Measurements on GaTe0.5Se0.5 (alloy, monoclinic, C2/m) find a band gap of 1.8 eV (nanostructure, photoluminescence). We ran r2SCAN+D3(BJ) on a 2D sheet of ordered GaTe0.5Se0.5 (space group P63mc) (1 layer) and found that its theoretical Eg^dir is 1.726 eV.

Measurements on bulk SnSe2 (P-3m1) find a smallest direct gap of 1.62 eV (optical measurement). When a 2D sheet of CdI2-type SnSe2 (2 layers) is calculated with HSE06@PBE, the theoretical Eg^dir is 1.545 eV.

When a (1 1 0) slab of SnHfO4 (space group I41md) (7.3 Å film) is calculated with DFT-PBE, the theoretical Eg^dir is 2.276 eV.

When the (11-20) surface of In2GaP3 (space group P3m1) (6.1 Å film) is calculated with PBE0@PBE, the theoretical Eg^dir is 2.198 eV.

We ran DFT-PBEsol on a (11-20) slab of Sn3Ge2Si (space group P3m1) (8.6 Å film, hydrogen-capped) and found that its theoretical Eg^dir is 0.991 eV.

Measurements on BP (F-43m) find a smallest direct gap of 4.25 eV (film, photo- and electroreflectance). We ran LDA (VWN) on a sheet of BP (space group P-6m2) (3 layers) and found that its theoretical Eg^dir is 0.753 eV.

We ran rSCAN on a 2D sheet of 3R-MoS2 (2 layers) and found that its theoretical Eg^dir is 1.797 eV.

Experimentally, ZnTe (P63mc) has a band gap of 2.3 eV (nanostructure, micro-photoluminescence of single nanowires at room temperature). We ran HSE06@PBE on a (10-10) slab of wurtzite ZnTe (space group P63mc) (15.1 Å film) and found that its theoretical Eg^dir is 2.290 eV.

We ran HSE06@PBE on a (11-20) slab of ordered Mg0.5Zn0.5Te (space group P3m1) (4.4 Å film) and found that its theoretical Eg^dir is 3.606 eV.

In experiments on bulk BiI3 (R-3), the smallest direct gap is 1.96 eV (single crystal, spectroscopic ellipsometry). When a sheet of rhombohedral BiI3 (space group R-3) (2 layers) is calculated with PBE0@PBE, the theoretical Eg^dir is 3.861 eV.

We ran HSE06@PBE on ordered AlP0.5As0.5 (space group R3m) and found that its theoretical Eg^dir is 3.000 eV.

In experiments on LiNbO3 (R3c), the smallest direct gap is 3.9 eV (single crystal, 298 K, direct transition). When ferroelectric LiNbO3 is calculated with PBE0@PBE, the theoretical Eg^dir is 6.175 eV.

When a 2D sheet of SnHgS2 (space group R3m) (1 layer) is calculated with HSEsol, the theoretical Eg^dir is 0.202 eV.

In the lab, bulk CaCl2 (Pnnm) shows a band gap of 10.5 eV (single crystal, XPS and quantum yield). When a (0 1 0) slab of orthorhombic CaCl2 (space group Pnnm) (16.0 Å film) is calculated with HSE06@PBE, the theoretical Eg^dir is 6.911 eV.

When ordered InTe0.5Se0.5 (space group Cm) is calculated with HSE06@PBE, the theoretical Eg^dir is 0.826 eV.

When a 2D sheet of NbOI2 (space group C2) (1 layer) is calculated with PBE+D3(BJ), the theoretical Eg^dir is 0.851 eV.